formula & symmetry & system & theory & remark & result & observed \\
\hline
orthorhombic PdCs$_2$F$_3$Br & No. 38 & - & HSE06 & - & volume per atom 27 A^3/atom & - \\
tetragonal RhMnHf$_2$ & No. 123 & - & r2SCAN & - & theoretical band gap 0.0 eV & - \\
orthorhombic AlMn$_3$V$_2$ & No. 65 & - & PBEsol & doubtful & volume per atom 12 A^3/atom & - \\
hexagonal aluminum monoselenide & No. 186 & lattice parameters set to GaSe values & GW (G0W0 from r²SCAN) & - & theoretical lowest direct band-gap energy E$_{dir}$ 3.255 eV & - \\
orthorhombic B$_4$P$_3$As & No. 38 & - & revTPSS & - & volume per atom 12 A^3/atom & - \\
rhombohedral FeMnBi$_3$Sb$_3$O$_{14}$ & No. 166 & - & r2SCAN & not the ground state & average DOS within approximately ±0.4 eV of the Fermi level 0.130 states/eV per atom; spin polarization around the Fermi energy -98.33 %; largest on-site spin moment 4.493 Bohr magnetons & - \\
hexagonal VNiSb$_2$ & No. 194 & - & r2SCAN & - & volume per atom 18 A^3/atom & - \\
orthorhombic C$_8$H$_6$Cl$_2$N$_2$ & No. 29 & - & PET-MAD-S 1.6+D3(BJ) (machine-learned potential) & - & volume per atom 11 A^3/atom & volume = 11.31 Å³/atom (293 K, diffraction) \\
Nb2CrRu & Fm-3m & - & WC & doubtful & average v$_F$ 3.404 10⁵ m/s & - \\
orthorhombic CuV$_2$Ge & No. 40 & - & PBEsol & doubtful & average DOS within approximately ±0.2 eV of the Fermi level 0.928 states/eV per atom & - \\
rhombohedral ordered CGe$_{0.5}$Si$_{0.5}$ & No. 160 & -1% (0001) biaxial strain & r²SCAN+rVV10 & - & lattice strain perpendicular to the (0001) planes 0.135 % & - \\
TaNiPt & C2/m & +1% biaxial strain in the (001) plane & optPBE-vdW & - & average DOS within approximately ±0.4 eV of the Fermi level 0.507 states/eV per atom & - \\
rhombohedral SnMoTiS$_6$ & No. 146 & - & r2SCAN & doubtful: it includes the strain energy of another functional's geometry & formation energy per atom -0.8 eV atom⁻¹ & - \\
tetragonal mercury(I) fluoride & No. 139 & under 0.5 GPa pressure & optPBE-vdW & - & wavenumber of the lowest-lying optical phonon at the Brillouin zone centre (negative if imaginary) 41.59 cm-1 & - \\
tetragonal In$_3$Rh & No. 136 & under 4 GPa pressure & PBEsol & - & average DOS within approximately ±0.4 eV of the Fermi level 0.275 states/eV per atom & - \\
monoclinic ordered WAl$_{0.5}$In$_{0.5}$Se$_4$ & No. 8 & - & PBEsol & - & reflectivity R(λ = 589 nm) 39.51 %; extinction coefficient κ (λ = 589 nm) 1.929; refractive index at 193 nm 1.743; extinction coefficient κ (λ = 193 nm) 2.189 & - \\
tetragonal AlCo$_4$Pt$_4$ & No. 139 & - & LDA & - & volume per atom 13 A^3/atom & - \\
rhombohedral Ga$_5$In$_2$P$_7$ & No. 160 & uniaxially strained by +1.5% along [0001] & r2SCAN & - & unit-cell edge length a 3.930 Å; lattice parameter c 68.93 Å; density 4.295 g cm⁻³; avg. NN distance r$_{NN}$ 2.404 Å; shortest Ga–neighbor distance in the first coordination shell 2.368 Å; d$_{max}$ from Ga to its first coordination shell 2.401 Å & - \\
orthorhombic CrNbHf$_4$N$_6$ & No. 38 & - & PBEsol & - & formation energy per atom -1.5 eV atom⁻¹ & - \\
orthorhombic NiFe$_7$ & No. 65 & +1.2% (001) biaxial strain & EAM (force field) & - & ΔE vs. the undeformed cell 3.697 meV/atom; mean in-plane normal stress in the tension-positive convention 4.249 GPa & - \\
triclinic C$_2$H$_6$N$_{10}$S$_2$ & No. 2 & under 1.5 GPa pressure & PBEsol+D3(BJ) & - & theoretical band gap 1.9 eV & - \\
rhombohedral CrVTi$_3$N$_5$ & No. 160 & - & HSE06 & doubtful & volume per atom 9 A^3/atom & - \\
tetragonal Pd$_6$RhCr & No. 123 & - & PBEsol & doubtful & unit-cell edge length a 5.433 Å; lattice parameter c 3.869 Å; density 11.54 g cm⁻³; avg. NN distance r$_{NN}$ 2.704 Å & - \\
rhombohedral Bi$_2$FeSrO$_6$ & No. 146 & uniaxially strained by +3% along [0001] & MS1 & - & magnetic moment per atom 0.4 Bohr magnetons per atom & - \\